Compound  Space group  System  Functional  Result  measured
Th3AuAsSe  Imm2  (011) surface  r2SCAN+rVV10  surface formation energy 1.4 J/m²  -
ScIn5S4  Pnnm  -  r2SCAN+rVV10  calculated density 4.76 g cm⁻³; E_hull (compound itself excluded from the hull) 121 meV atom⁻¹; cohesive energy (E_coh) 3.76 eV/atom; density of states at the Fermi level 0.14 per eV per atom  -
GaP3N6  C2/c  -  r2SCAN+rVV10  E_f -0.6 eV/atom  -
InTi₄N₅  R3̄m  -  r2SCAN  calculated density 5.67 g cm⁻³; E_hull (compound itself excluded from the hull) 55 meV atom⁻¹; cohesive energy (E_coh) 6.05 eV/atom; density of states at the Fermi level 0.23 per eV per atom  -
marcasite cobalt disulfide  -  -  r2SCAN+rVV10  V/N 14 Å³/atom  CoS2 (Pa-3): volume 14.16 Å³/atom (295 K, diffraction)
Ba₂CrS₄  Pnma  j: 1.0, double counting: following, bands: pbesol, kelvin: 600  PBEsol+DMFT at 600 K with J = 1 eV  relative DMFT spectral weight of the magnetic ions at the poorer gap edge (taken as 0 for no gap or a gap set by a wide band) 47 %  -
KLiMn₅Cu₂As₅  P4/nmm  double counting: fixed, kelvin: 600  r2SCAN+DMFT at 600 K with a fixed double counting, paramagnetic  Eg (DMFT, paramagnetic) 0.0 eV; largest long-time local moment (z component, paramagnetic DMFT) 3.79 μ_B; maximum DMFT instantaneous local moment √⟨m_z²⟩ 3.91 μ_B  -
Gd2PdAuSe5  P-4m2  -  r2SCAN+rVV10  calculated density 7.71 g cm⁻³; E_hull (compound itself excluded from the hull) 92 meV atom⁻¹; cohesive energy (E_coh) 4.59 eV/atom; density of states at the Fermi level 0.10 per eV per atom  -
BiMoO₄  Cmc2₁  -  r2SCAN+rVV10  calculated electronic band gap 0.0 eV  -
SrPt₃Se₄  Pm3̄n  -  r2SCAN+rVV10  rigidity modulus 34 GPa; modulus of elasticity 92 GPa  -
PdTe2  P63mc  pH: 0  a Pourbaix diagram (r2SCAN, with tabulated energies of ions and oxides)  energy above the Pourbaix hull at pH = 0 and E = 0.8 V 0.66 eV/atom; fraction of non-O, non-H atoms dissolved or released as gas at pH 0 and 0.8 V 100 %; Pilling–Bedworth ratio for the O-containing solids formed at pH 0 and 0.8 V 0.0  -
CaIn₂O₂  P3̄m1  -  r2SCAN  calculated density 5.61 g cm⁻³; E_hull (compound itself excluded from the hull) 187 meV atom⁻¹; cohesive energy (E_coh) 4.24 eV/atom  -
Ta₆MnCo₉Si₂  P3̄m1  -  r2SCAN  E_f -0.3 eV/atom  -
Sr₂ScO₃  Immm  -  r2SCAN  E_f -3.0 eV/atom  -
YPd₄Ga₃  P6₃/mmc  -  r2SCAN  E_f -0.8 eV/atom  -
NiFe₂Se₃  P1̄  -  PBEsol+DMFT at 600 K with a fixed double counting, paramagnetic  Eg (DMFT, paramagnetic) 0.0 eV; DMFT instantaneous local magnetic moment 2.63 μ_B; local magnetic moment at long times in dynamical mean-field theory 2.20 μ_B  -
CuMn₄GaSe₈  F4̄3m  -  r2SCAN  E_f -0.7 eV/atom  -
Sr₅Sn₂Ge  I4/mcm  -  r2SCAN  magnetization M 0.1 μ_B/atom  -
Y₂Pt₃Si  Pmc2₁  -  r2SCAN  calculated density 11.51 g cm⁻³; E_hull (compound itself excluded from the hull) 82 meV atom⁻¹; cohesive energy (E_coh) 6.21 eV/atom; density of states at the Fermi level 0.48 per eV per atom  -
Pt₃S₂  R32  -  r2SCAN+rVV10  V/N 17 Å³/atom  -
Ti2Pt3Ag  P4/mmm  -  r2SCAN  V/N 16 Å³/atom  -
Sr₅Bi₆NiO₁₂Br₆  Amm2  -  r2SCAN+rVV10  bulk elastic modulus 47 GPa  -
RbFeSiO₄  P2₁/c  -  r2SCAN+U  largest atomic magnetic moment 3.79 μ_B; saturation magnetization 0.00 T; energy of the lowest non-ferromagnetic order relative to the ferromagnetic state -9 meV per magnetic atom  -
Au₂HfS₃  C2/m  -  r2SCAN+rVV10  E_f -0.9 eV/atom  -
Cs4Na2Cu5AlF24  P-1  -  r2SCAN+U  magnetization M 0.1 μ_B/atom  -
Ag₃ZnO₂  P2₁/m  -  r2SCAN  magnetization M 0.0 μ_B/atom  -
CTeO₅  P2₁/c  -  r2SCAN+rVV10  magnetization M 0.0 μ_B/atom  -
lithium aluminate  I4̄2d  (110) surface plane  r2SCAN+rVV10  surface formation energy 2.0 J/m²  -
Ca2La3Ge5  Cmcm  -  r2SCAN  calculated density 5.47 g cm⁻³; E_hull (compound itself excluded from the hull) 33 meV atom⁻¹; cohesive energy (E_coh) 4.39 eV/atom; density of states at the Fermi level 0.51 per eV per atom  -
Mn₃CrTe₆  P3̄1c  (0001) surface plane  r2SCAN  workfunction 4.5 eV  -
Al2S3  I-42d  (110) surface  r2SCAN  E_vac − E_VBM 6.9 eV  -
MoSi₃  Fddd  -  r2SCAN  magnetization M 0.0 μ_B/atom  -